Computed values

Calculations on δ′-NbN [P6₃/mmc, hexagonal] (-1% biaxial strain in the (10-10) plane) with PET-OMAD-S (machine-learned potential) yield a cell volume per atom of 10.3 Å^3/atom. When unstrained NbN (P63/mmc) is measured, the volume is 10.55 Å³/atom (diffraction).
With DFT-PBE, we obtain for PbSrHfSnO6 [Pmmm] (at 9 GPa) a distance from oxygen to the furthest atom in its first coordination sphere of 2.042 Å and a relative volume change of -5.079 %.
Calculations on Li3As [P63/mmc] with DFT-PBE yield a cell volume per atom of 16.3 Å^3/atom. When Li3As (P63/mmc) is measured, the volume is 16.27 Å³/atom (diffraction).
With GFN1-xTB (tight binding), we obtain for GeSi₅ [Imm2, orthorhombic] (+1% uniaxial strain along [001]) a cell volume per atom of 22.5 Å^3/atom.
With PBE+D3, we obtain for LiCaInF₆ [P-31c, trigonal] (on the lattice of LiCaGaF6) a calculated minimum direct energy gap of 5.748 eV.
With vdW-DF, we obtain for Ti₂PdZn [P4/mmm, tetragonal] (-3% biaxial strain in the (001) plane) a cell volume per atom of 16.1 Å^3/atom.
Calculations on Mg6ZnO7 [C2/m] (-1% biaxial strain in the (100) plane) with SevenNet-l3i5 (machine-learned potential) yield a strain-induced change in total energy of 1.974 meV atom⁻¹ and an avg. in-plane stress (+ = tension) of -3.293 GPa.
Calculations on Cu₄OS [P-43m, cubic] (+2% uniaxial strain along [111], other dimensions held) with GW (G0W0 from LDA) yield a calculated minimum direct energy gap of 1.824 eV.
With DFT-PBEsol, we obtain for NiAgCuIn [Pmmm] a heat of formation of -0.01 eV/atom.
Calculations on Ru3Cu2NiAl6 [Cmmm] (-2.4% uniaxial strain along [010]) with rev-vdW-DF2 yield a density of electronic states g(E) within roughly 0.4 eV on either side of the Fermi level of 0.302 states/eV per atom.
With DFT (r2SCAN), we obtain for Li4TiV3O10 [P-4m2] a maximum spin magnetic moment on a single atom of 1.030 Bohr magnetons.
With r2SCAN+rVV10, we obtain for TiNbCN [R3m, rhombohedral] (remark: doubtful: it includes the strain energy of another functional's geometry) a heat of formation of -1.23 eV/atom.
With DFT (r2SCAN), we obtain for Cs₂CdSeSO₆ [R-3m, rhombohedral] (R-3m order with 0% unlike pairs) a cell volume per atom of 18.3 Å^3/atom.
With DFT-PBE, we obtain for Zr₄CN₃ [Pm-3m, cubic] a heat of formation of -1.76 eV/atom.
With HSE06@PBE, we obtain for 8H-ZnS (+3% uniaxial strain along [0001]) a calculated E_gap of 2.98 eV. Experiment gives unstrained ZnS (8H, P63mc) a band gap of 3.83 eV.
Calculations on GaAl₂Sb₃ [P3m1, trigonal] with PBE+SOC yield a calculated E_gap of 0.19 eV.